Calculated properties

hexagonal yttrium oxide (0001) [#164], 5.9 Å film | HSE06@PBE | ionization potential 7.60 eV
portlandite CaH₂O₂, N_O center, 1 in 12 | r2SCAN+D3(BJ) | net spin moment of the cell 1 μB
SiSn₇ [#156], V_Sn⁰ center (site 6 of 7), 32-atom cell, Si-rich | PBE+D3 (remark: doubtful) | formation energy 1.54 eV
rock-salt tin telluride (001) [#225], 6.3 Å film | HSE06 hybrid DFT | electron affinity 3.19 eV [experiment: SnTe (cubic, Fm-3m): electron affinity 4.5 eV (298 K)]
Al₂O₃ (alumina) [#148], (112̄0) slab, 7.2 Å film | DFT (PBE) | electron affinity 3.59 eV [experiment: Al2O3 (phase not stated): electron affinity 1 eV]
TiTaWN3 [P3m1], neutral W-on-Ti antisite, 24-atom cell, from the pure elements | DFT-LDA (remark: doubtful: it includes the strain energy of another functional's geometry) | formation energy 2.34 eV
C₂TiW (101̄0) [#166], 4.4 Å film | r2SCAN meta-GGA | work function 4.58 eV
Al₅GaN₆ [#156], V_Ga⁰ center, 48-atom cell | DFT (PBEsol) (remark: doubtful: the moment doesn't fit the electron count, so bands are partly filled on this k-mesh) | net spin moment of the cell 1.43 μB | largest spin moment on one atom 0.301 μB
Cd₃Ga₂O₆ [#8], V_O⁰ center (site 2 of 6), 33-atom cell, from the pure elements | MACE-MPA-0 (machine-learned potential) | formation energy 2.30 eV
Ge₂SiSn [#156], As_Ge center (site 1 of 6), 1 in 18 | DFT (PBE) | lattice constant a 4.193 Å | lattice constant c 20.50 Å | mean distance from the doped site to its 4 nearest neighbours 2.616 Å | change in volume per atom 0.607 %
AgF₄La (112̄0) [#166], 4.1 Å film | PBEsol+D3(BJ) | electron affinity 2.95 eV
Ga₂STe [#187] | PBE+D3(BJ) | bulk modulus 31 GPa
BiSbSe3 [Cc] | PET-OMat-S+D3(BJ) (machine-learned potential) | formation energy -0.25 eV per atom
Fe₄NbZr [#216] | DFT (PBE) | density of states within about 0.4 eV of the Fermi level 1.157 states/eV per atom | spin polarisation near the Fermi level -13.41 % | largest spin moment on one atom 1.695 μB
CdSSeZn [#160] | PBE+D3(BJ) | volume 24.0 Å³ per atom
Ba₂O₆SnTi [#225], Ga_Sn center, 1 in 4 | MACE-MPA-0 (machine-learned potential) | substitution energy 0.70 eV
HfO₈Zr₃ [#115], V_O⁰ center (site 2 of 4), 48-atom cell | DFT (PBEsol) | calculated widest gap near the Fermi level 2.807 eV | calculated gap between filled and empty levels 1.026 eV
AlGa₃N₄ [#215] | PBE0 (remark: doubtful: it includes the strain energy of another functional's geometry) | energy of mixing from GaN and AlN in the F-43m structure 0.701 meV/atom
BiSb₃Se₂Te₄ [#8], Teᵢ⁰ center, 30-atom cell | PBEsol+D3 | calculated gap between filled and empty levels 0.172 eV
Ge₃N₈Si₃ [#174], Geᵢ⁰ center, 28-atom cell | DFT (PBE) | largest shift of a host atom 0.085 Å
stishovite (silica), (100) slab, 8.5 Å film | optB88-vdW | ionization potential 8.85 eV [experiment: SiO2 (amorphous): ionisation energy 9.4 eV]
MoSSe [#186] | HSE06@PBE | calculated band gap 1.12 eV [experiment: MoSSe (Janus 1H monolayer, P3m1): optical gap 1.75 eV (monolayer, 77 K, photoluminescence)]
TaAs (tantalum arsenide) [#187], Bᵢ⁰ center, 36-atom cell, As-rich | PET-OMAD-S (machine-learned potential) | formation energy 2.04 eV
Na2ZrSe3 [P-1] | DFT (PBEsol) (remark: doubtful) | hole mass (harmonic mean over directions) 0.835 m_e
CaSeO₃ (calcium selenite) [#62] | PET-MAD-S 1.6+D3(BJ) (machine-learned potential) | volume 14.2 Å³ per atom
Ni₆Pt (100) [#12], 10.0 Å film | DFT (PBE) | density of states within about 0.2 eV of the Fermi level 1.632 states/eV per atom | spin polarisation near the Fermi level -76.28 % | largest spin moment on one atom 0.763 μB
Mg₂O₃Zn [#187], Cu_Mg center (site 3 of 3), 1 in 16 | DFT (PBEsol) | net spin moment of the cell 1.001 μB | largest spin moment on one atom 0.598 μB
HfN₃Zr₂ (101̄0) [#164], 8.4 Å film | DFT (PBE) | surface energy 2.44 J/m²
AgAl3 [Cmmm], Cu substituting for Ag, 1 in 8 | DFT (PBEsol) | density of states within about 0.4 eV of the Fermi level 0.358 states/eV per atom
GaLi₂PTe [#123] | r2SCAN meta-GGA (remark: doubtful: it includes the strain energy of another functional's geometry) | formation energy -0.54 eV per atom
MoS₂Te₂V [#156] | r2SCAN+D3(BJ) | density of states within about 0.4 eV of the Fermi level 0.211 states/eV per atom | spin polarisation near the Fermi level -21.56 % | largest spin moment on one atom 0.815 μB
F₆GeNaTl (110) [#216], 11.7 Å film | PET-MAD-S 1.6 (machine-learned potential) | surface energy 0.30 J/m²